Mg2Ir5CoB2 (No. 127); PBE; unit-cell edge length a: 9.429 Å; lattice constant c: 2.918 Å
half-Heusler titanium cobalt antimonide (No. 216), -2.4% uniaxial strain along [110]; LAK; strain energy: 6.613 meV per atom; uniaxial stress (+ tensile, − compressive): -5.082 GPa
HfVN2 (No. 123), no spin; PBE; electronic density of states near the Fermi level (within about 0.4 eV): 0.726 states/eV per atom
Hf5N5O2 (No. 12), -0.5% uniaxial strain along [010]; PBEsol; electronic density of states near the Fermi level (within about 0.4 eV): 0.119 states/eV per atom; strain energy: 0.487 meV per atom; uniaxial stress (+ tensile, − compressive): -2.618 GPa
InGaN2 (No. 8), +3% uniaxial strain along [100], other dimensions held; RPBE (remark: doubtful: the gap is so narrow that the bands may be inverted); m_e*: 0.04 mₑ
Hf2NbN3 (I4/mmm); PBE; volume per atom: 11.5 A^3/atom
VSn2S2Se4 (Cm), +2.25% biaxial strain in the (001) plane; PBE+D3(BJ); electronic density of states near the Fermi level (within about 0.2 eV): 0.546 states/eV per atom; spin polarization near E_F: 60.67 %; maximum spin magnetic moment on a single atom: 1.169 μ_B; strain energy: 6.975 meV per atom; mean in-plane stress (negative in compression): 2.155 GPa
hcp rhenium, +1.5% biaxial strain in the (0001) plane, other dimensions held; LDA; electronic density of states near the Fermi level (within about 0.2 eV): 0.837 states/eV per atom; strain energy: 17.29 meV per atom; mean in-plane stress (negative in compression): 13.27 GPa
BaAg2SnS4 (I222); PBEsol (remark: doubtful: the gap is so narrow that the bands may be inverted); harmonic mean of the directional hole effective masses: 0.384 mₑ
B2 VFe; SCAN (remark: doubtful); volume per atom: 12.6 A^3/atom; vs experiment: volume = 12.32 Å³/atom (diffraction)
CuAu-ordered Ga2AsSb (P-4m2), on the lattice of Al2AsSb; PBEsol; nearest-neighbor distance averaged over all atoms: 2.538 Å; average of the 4 shortest interatomic distances from the Ga site: 2.567 Å
BaSrTi2O6 (Cm), -2% biaxial strain in the (001) plane; MACE-MPA-0+D3(BJ) (machine-learned potential); volume per atom: 12.4 A^3/atom
AlB2-type hafnium diboride; MACE-MPA-0 (machine-learned potential) (remark: without LO-TO splitting); highest Γ-point phonon frequency: 720 cm^-1
Hf4C3N (No. 166); AM05; electronic density of states near the Fermi level (within about 0.2 eV): 0.150 states/eV per atom
HfSSe, sheet; HSE06 (remark: doubtful); electron affinity: 4.74 eV
HZO (No. 59), +0.5% uniaxial strain along [100]; LDA; m_e*: 0.83 mₑ
BaSrHf2O6 (No. 123), +1.2% shear strain between [110] and [001]; HSE06@PBE; computed minimum direct energy gap: 5.638 eV
Hf3S2Se3Te (No. 156), +1.2% biaxial strain in the (0001) plane; rev-vdW-DF2; volume per atom: 25.0 A^3/atom
Pb3HfTi2O9 (No. 65); r2SCAN (remark: doubtful); m_e*: 0.79 mₑ
2H-SiGe, -1.2% uniaxial strain along [11-20]; Tersoff (force field); strain energy: 1.397 meV per atom; uniaxial stress (+ tensile, − compressive): -1.730 GPa
Sc2In3AlN6 (No. 38), +1.5% uniaxial strain along [010]; PBEsol; strain energy: 1.665 meV per atom; uniaxial stress (+ tensile, − compressive): 3.146 GPa
Sr2HfZrO6 (No. 127), +2.4% biaxial strain in the (001) plane; PBE; (001) out-of-plane strain: -1.137 %
Pt6GeAl (No. 123), at 1.5 GPa; PBEsol; unit-cell edge length a: 3.879 Å; lattice constant c: 7.792 Å; theoretical density: 17.99 g/cm3; nearest-neighbor distance averaged over all atoms: 2.730 Å; average of the 12 shortest interatomic distances from the Ge site: 2.763 Å
δ1-molybdenum mononitride, +3% biaxial strain in the (0001) plane, other dimensions held; r2SCAN; electronic density of states near the Fermi level (within about 0.2 eV): 0.569 states/eV per atom; mean magnitude of the group velocity on the Fermi surface: 5.967 10⁵ m/s